Computed values

## CaCu₂F₉ (space group P321, No. 150)
r²SCAN results
largest site-resolved magnetic moment: 0.86 Bohr magnetons
magnetic polarization J: 0.00 T

## CeNi4Sn (space group F-43m)
r²SCAN results
largest site-resolved magnetic moment: 0.30 Bohr magnetons
magnetic polarization J: 0.11 T
spin polarization ratio at the Fermi energy (absolute value): 11 %
E(lowest non-FM order) − E(FM): 7 meV per magnetic atom

## LaCu₃Fe₄O₁₂ (space group C2/m, No. 12)
HSE06 results
largest site-resolved magnetic moment: 3.70 Bohr magnetons
magnetic polarization J: 0.00 T
lab value: LaCu3Fe4O12 (Im-3): ordered moment = 4 μB (for Fe, 50 K, neutron powder diffraction)

## Ti₂Cu₂Sn (space group P4/mbm, No. 127)
r²SCAN results
remark: the magnetic order is undecided
largest site-resolved magnetic moment: 0.22 Bohr magnetons
magnetic polarization J: 0.00 T
spin polarization ratio at the Fermi energy (absolute value): 0.0 %
E(lowest non-FM order) − E(FM): -1 meV per magnetic atom

## LiGdO₂ (space group C2/m, No. 12)
r²SCAN results
largest site-resolved magnetic moment: 6.87 Bohr magnetons
magnetic polarization J: 0.00 T
E(lowest non-FM order) − E(FM): -4 meV per magnetic atom

## Y₂AuBi (space group I4/mmm, No. 139)
r²SCAN results
largest site-resolved magnetic moment: 0.33 Bohr magnetons
magnetic polarization J: 0.14 T
spin polarization ratio at the Fermi energy (absolute value): 31 %
E(lowest non-FM order) − E(FM): 8 meV per magnetic atom

## Eu₂HClF₂ (space group Pmn2₁, No. 31)
r²SCAN results
largest site-resolved magnetic moment: 6.75 Bohr magnetons
magnetic polarization J: 1.58 T
E(lowest non-FM order) − E(FM): 1 meV per magnetic atom

## Mn₂AsP (space group P6̄m2, No. 187)
r²SCAN results
largest site-resolved magnetic moment: 3.35 Bohr magnetons
magnetic polarization J: 0.00 T
spin polarization ratio at the Fermi energy (absolute value): 0.0 %
E(lowest non-FM order) − E(FM): -22 meV per magnetic atom

## Mg₂MnN₃ (space group Cmc2₁, No. 36)
GGA-PBE results
largest site-resolved magnetic moment: 1.47 Bohr magnetons
magnetic polarization J: 0.00 T
E(lowest non-FM order) − E(FM): -6 meV per magnetic atom

## Ni₄H₃ (space group Pm3̄m, No. 221)
GGA-PBE results
largest site-resolved magnetic moment: 0.10 Bohr magnetons
magnetic polarization J: 0.07 T
spin polarization ratio at the Fermi energy (absolute value): 29 %
E(lowest non-FM order) − E(FM): 0.0 meV per magnetic atom

## Mn₆V₂O₁₁ (space group P1̄, No. 2)
r2SCAN+U results
largest site-resolved magnetic moment: 4.03 Bohr magnetons
magnetic polarization J: 0.00 T
E(lowest non-FM order) − E(FM): -56 meV per magnetic atom

## CoNi5Ir (space group Cmcm)
r²SCAN results
largest site-resolved magnetic moment: 1.99 Bohr magnetons
magnetic polarization J: 0.95 T
spin polarization ratio at the Fermi energy (absolute value): 68 %
E(lowest non-FM order) − E(FM): 11 meV per magnetic atom

## UVB₄ (space group Pbam, No. 55)
r²SCAN results
remark: the magnetic order is undecided
largest site-resolved magnetic moment: 1.43 Bohr magnetons
magnetic polarization J: 0.38 T
spin polarization ratio at the Fermi energy (absolute value): 49 %

## NaMnPO4·H2O (space group P21)
r2SCAN+U+rVV10 results
largest site-resolved magnetic moment: 4.22 Bohr magnetons
magnetic polarization J: 0.00 T
E(lowest non-FM order) − E(FM): -16 meV per magnetic atom

## K3Cr4F12 (space group P2/c)
r2SCAN+U+rVV10 results
largest site-resolved magnetic moment: 3.09 Bohr magnetons
magnetic polarization J: 0.65 T
E(lowest non-FM order) − E(FM): 11 meV per magnetic atom

## BaFeCoAs₂ (space group I4̄m2, No. 119)
r²SCAN results
largest site-resolved magnetic moment: 2.88 Bohr magnetons
magnetic polarization J: 0.00 T
spin polarization ratio at the Fermi energy (absolute value): 0.0 %

## Sr₂MnCrO₆ (space group P1̄, No. 2)
r²SCAN results
largest site-resolved magnetic moment: 2.32 Bohr magnetons
magnetic polarization J: 0.00 T
E(lowest non-FM order) − E(FM): -75 meV per magnetic atom

## Fe₄GeTe₂ (space group R3̄m, No. 166)
r2SCAN+rVV10 results
remark: the magnetic order is undecided
largest site-resolved magnetic moment: 3.02 Bohr magnetons
magnetic polarization J: 0.00 T
spin polarization ratio at the Fermi energy (absolute value): 0.0 %
E(lowest non-FM order) − E(FM): -1.8 meV per magnetic atom

## titanium difluoride (space group Fm3̄m, No. 225)
GGA-PBE results
largest site-resolved magnetic moment: 1.44 Bohr magnetons
magnetic polarization J: 0.00 T
E(lowest non-FM order) − E(FM): -12 meV per magnetic atom

## MnF3 (space group Fmmm)
r2SCAN+U results
largest site-resolved magnetic moment: 3.13 Bohr magnetons
magnetic polarization J: 0.00 T
E(lowest non-FM order) − E(FM): -5 meV per magnetic atom
lab value: MnF3 (monoclinic, C2/c): ordered moment = 4 μB (for Mn, 4.2 K)

## Na2MnRhP2 (space group P4/nmm)
r²SCAN results
largest site-resolved magnetic moment: 3.74 Bohr magnetons
magnetic polarization J: 0.00 T
spin polarization ratio at the Fermi energy (absolute value): 0.0 %
E(lowest non-FM order) − E(FM): -494 meV per magnetic atom

## NiRh (space group I4₁/amd, No. 141)
GGA-PBE results
largest site-resolved magnetic moment: 0.88 Bohr magnetons
magnetic polarization J: 0.73 T

## TcMnIr₂ (space group Pmma, No. 51)
GGA-PBEsol results
largest site-resolved magnetic moment: 2.21 Bohr magnetons
magnetic polarization J: 0.00 T
spin polarization ratio at the Fermi energy (absolute value): 0.0 %
E(lowest non-FM order) − E(FM): -163 meV per magnetic atom

## BaNiCo₃O₈ (space group R3̄m, No. 166)
r2SCAN+U results
largest site-resolved magnetic moment: 1.52 Bohr magnetons
magnetic polarization J: 0.07 T
E(lowest non-FM order) − E(FM): -71 meV per magnetic atom